Computed values

TiTaTc₂ in Fm-3m by DFT (r2SCAN) => shear modulus 106 GPa, Young's modulus 279 GPa
Zn₇FeTa₈O₂₈ in P1 by hybrid DFT (HSE06) => calculated band gap 2.69 eV
ordered CuIn₀.₅Al₀.₅S₂ in I-42m by DFT (r2SCAN) => density 4.19 g/cm³, energy above competing phases 4 meV/atom, cohesive energy 4.00 eV/atom
BaPdIn₂Sn in I4mm, (001)-oriented surface by DFT (r2SCAN) => adsorption energy of whole H2O in r2SCAN -0.57 eV
orthorhombic perovskite neodymium indate by DFT (r2SCAN) (remark: 4f levels left out) => calculated band gap 3.41 eV [experiment: band gap 4.13 eV (orthorhombic perovskite, ceramic, diffuse reflectance spectroscopy)]
Ba₄Zr₃O₁₀ in I4/mmm by hybrid DFT (HSE06) => calculated least direct gap 4.89 eV, calculated band gap with spin-orbit coupling 4.68 eV
HoMgCu in P-62m by DFT (r2SCAN) => volume 20.8 Å³/atom
ScPtCu₂ in I4/mmm by DFT (r2SCAN) => formation energy -0.62 eV/atom
Pd₅InSe in P4/mmm by DFT (r2SCAN) => volume 16.6 Å³/atom
Ag₂CdSiTe₂Se₂ in C2, (100)-oriented surface by r2SCAN+rVV10 => semilocal electron affinity 4.03 eV, semilocal ionisation energy 4.95 eV
Mn2Ir in Cmmm by DFT (r2SCAN) => largest atomic moment 3.68 μB, magnetisation 0.00 T, size of the spin polarisation at Fermi level 0.00 %, lead of parallel spins over the best other order -301 meV per magnetic atom
hexagonal zinc(II) selenide by r2SCAN+rVV10 => volume 22.5 Å³/atom [experiment: volume 22.39 Å³/atom (diffraction)]
SrNi₂Ge in P6₃/mmc, (0001)-oriented surface, no spin by DFT (PBEsol) => work function 2.22 eV
InS (indium monosulfide) in I4/mmm by HSEsol => volume 21.5 Å³/atom [experiment: InS (Pnnm): volume 23.29 Å³/atom (diffraction)]
Mo₃Ni₃N in Fd-3m by r2SCAN+rVV10 => bulk modulus 295 GPa
Ca2MgO3 in P-3m1 by NEVPT2 => energy of Ni²⁺'s ³T2 band 0.918 eV, energy of Ni²⁺'s ³T1(F) band 1.56 eV, energy of Ni²⁺'s ³T1(P) band 3.19 eV
BaZrN₂ in P4/nmm by DD-r2SCANH with spin-orbit coupling => excess of the least direct gap over the band gap by DD-r2SCANH 0.00 eV
RbLiS2O7 in P-1 by DFT (r2SCAN) => density 2.89 g/cm³, energy above competing phases -13 meV/atom, cohesive energy 4.36 eV/atom
GaHf₂₇Zr₂₆N₅₄ in P-1 by DFT (r2SCAN) => density 10.44 g/cm³, energy above competing phases 67 meV/atom, cohesive energy 7.26 eV/atom, states at Fermi level 0.30 per eV per atom
LiAl5O8 in P4332 by hybrid DFT (HSE06) => calculated band gap 7.48 eV
GaAl2N3 in Cm, (101) surface, against: GaN by band alignment in G0W0 (on r2SCAN's bands) => electron affinity by G0W0 2.09 eV, barrier for electrons from GaN by G0W0 1.38 eV, barrier for holes from GaN by G0W0 0.34 eV, limiting barrier from GaN by G0W0 0.34 eV
Ti₂CoRh in P4/mmm, (110)-oriented surface by DFT (r2SCAN) => surface energy 2.11 J/m2
Hf15TaO32 in P1 by r2SCAN0 => volume 11.4 Å³/atom
CuAu₄ in R-3m by DFT (r2SCAN) => volume 16.5 Å³/atom